Computed values

* tetragonal scheelite BiVO₄, -3% (110) biaxial strain: optB88-vdW calculated band gap 2.13 eV
* TiSe2Cl2 [P-1], on the lattice of ZrSe2Cl2: HSE06+D3 calculated band gap 1.78 eV
* AgMnO₂ [C2/m, monoclinic], -1% (100) biaxial strain: PBEsol (remark: not the ground state) calculated band gap 0.00 eV; vs measured: unstrained AgMnO2 (C2/m): band gap 1.43 eV (powder, indirect optical transition)
* Y2Pt2Ag [Immm], on the lattice of Y2Pt2Cu: HSE06 calculated band gap 0.00 eV